thorianite (ThO2) by vdW-DF-cx => volume 14 A^3/atom; vs lab value: volume = 14.63 Å³/atom (diffraction)
rhombohedral TlErSe2 (R-3m) by PBEsol => D_calc 8.040 g/cm³, mean nearest-neighbour distance 2.934 Å, a-axis lattice constant 4.129 Å, lattice parameter c 22.23 Å, mean distance between the erbium site and the 6 closest atoms 2.839 Å; vs lab value: a = 4.107 Å (powder XRD); TlErSe2 (monoclinic): density = 7.56 g/cm³ (X-ray)
tetragonal ordered Ba0.5Sr0.5NbO3 (P4/mmm) by MACE-MPA-0 (machine-learned potential) (remark: without LO-TO splitting) => highest Γ-point phonon frequency 557 cm-1
tetragonal HfPbO3 (I4/m) by PBE => computed smallest valence-to-conduction band gap at the same k-point 2.326 eV; vs lab value: HfPbO3 (perovskite, Pbam): band gap = 3.4 eV (optical measurement)
Zn2Sn2C3 (R3m) by SevenNet-l3i5 (machine-learned potential) => volume 15 A^3/atom
tetragonal ordered Ta0.75Nb0.25Ru (I4/mmm), uniaxial [001] strain of +3.6% by PBE => electronic DOS in a window of about ±0.2 eV centered on the Fermi energy 0.857 states/eV per atom, longitudinal stress in uniaxial tension (+) or compression (−) 7.498 GPa
monoclinic ordered Sc0.5In0.5N (C2/m) by PET-MAD-S 1.6 (machine-learned potential) (remark: without LO-TO splitting) => highest Γ-point phonon frequency 612 cm-1
hexagonal TiSiC2 (P6_3mc), (0001) in-plane biaxial strain of +1.5% by PBE => a-axis lattice constant 3.285 Å, lattice parameter c 10.27 Å, D_calc 3.461 g/cm³, mean nearest-neighbour distance 1.931 Å, shortest Ti nearest-neighbour distance 1.992 Å, distance from Ti to its farthest first-shell neighbor 2.122 Å
RuNi2Ge6 (P-3m1), on the lattice of RuNi2Si6 by PBEsol => mean nearest-neighbour distance 2.342 Å, average first-shell bond length around the Ge site 2.555 Å
In3AlO6 (R3) by PBEsol (remark: doubtful: it includes the strain energy of another functional's geometry) => formation energy per atom -2.0 eV per atom
marcasite-type OsP2, uniaxial ε_[010] = +1.6%, ε_⊥ = 0 by r2SCAN (remark: doubtful) => ε_∞ (isotropic average) 16.19, isotropically averaged refractive index n(λ → ∞) 4.023
Zr2VWTe8, sheet by LDA (remark: not the ground state; doubtful) => net spin moment 0.1 μB/atom
orthorhombic SnZnN2 (Pca2_1) by PET-OMat-S (machine-learned potential) => formation energy per atom 0.1 eV per atom
BaIn2 (P4/nmm), -1.5% uniaxial strain along [110] by PBE+D3 => volume 34 A^3/atom
ScInSTe2, 2D sheet, biaxial in-plane strain ε = +1% by HSE06 (remark: doubtful) => ionization potential (IP) 5.4 eV
hexagonal MoNbN2 (P-6m2), (0001) in-plane biaxial strain of -2% by PBEsol => volume 10 A^3/atom